Calculated properties

At the PET-OMat-S (machine-learned potential) level, scheelite-type NaLaW2O8 (space group I-4) (+3% uniaxial strain parallel to [001]) shows a V/N of 14.6 Å³/atom.
According to PBE, the barium lead titanium oxide BaPbTi2O6 (space group Fm-3m) has a V/N of 12.8 Å³/atom.
According to CHGNet 0.3.0 (machine-learned potential), wurtzite ZnSe (space group P6_3mc) has a V/N of 23.7 Å³/atom. In the lab, it shows a volume of 22.39 Å³/atom (diffraction).
According to GFN1-xTB (tight binding), wurtzite GaAs (space group P63mc) has a V/N of 24.1 Å³/atom. In the lab, GaAs (F-43m) shows a volume of 22.59 Å³/atom (diffraction).
According to MACE-MPA-0+D3(BJ) (machine-learned potential), Ba2BiTaO6 (space group Amm2) (started as Amm2) has a V/N of 16.8 Å³/atom.
According to SevenNet-l3i5 (machine-learned potential), Al1 Ga1 N1 P1 (space group Pmm2) (biaxial ε_∥ = -1%, (001) plane) has a V/N of 15.1 Å³/atom.
According to vdW-DF-cx, Ge2 Si2 Ti3 V1 (space group Pm) (biaxial ε_∥ = +1.2%, (010) plane) has a V/N of 15.2 Å³/atom.
According to GFN1-xTB (tight binding), wurtzite InN (space group P6_3mc) has a V/N of 17.4 Å³/atom. As measured, InN (P63mc) has a volume of 15.39 Å³/atom (diffraction).
At the PBEsol level, the cerium hafnium nitride CeHfN2 (space group P4/mmm) shows a V/N of 13.4 Å³/atom.
According to PET-OMat-S (machine-learned potential), MnNiP (space group P-62m) (+1.6% biaxial strain in the (10-10) plane) has a V/N of 11.5 Å³/atom.
At the LDA level, the cadmium chloride CdCl2 (space group R-3m) shows a V/N of 23.3 Å³/atom. As measured, CdCl2 (R-3m) has a volume of 24.94 Å³/atom (diffraction).
According to PBEsol, Al3 As3 In1 N1 (space group Cm) (biaxial ε_∥ = +1%, (001) plane) has a V/N of 20.3 Å³/atom.
According to PBE, ZrTiSi4 (space group F222) has a V/N of 15.5 Å³/atom.
At the r²SCAN level, the scandium tantalum vanadium oxide Sc2TaVO8 (space group I-4) (biaxial ε_∥ = -2%, (001) plane) shows a V/N of 10.4 Å³/atom.
At the GFN1-xTB (tight binding) level, C1 Ge3 (space group P-4m2) shows a V/N of 18.3 Å³/atom.
According to PBEsol, the gallium indium aluminum phosphide Ga2InAlP4 (space group P3m1) (P3m1 ordered phase, 10% dissimilar pairs) has a V/N of 21.4 Å³/atom.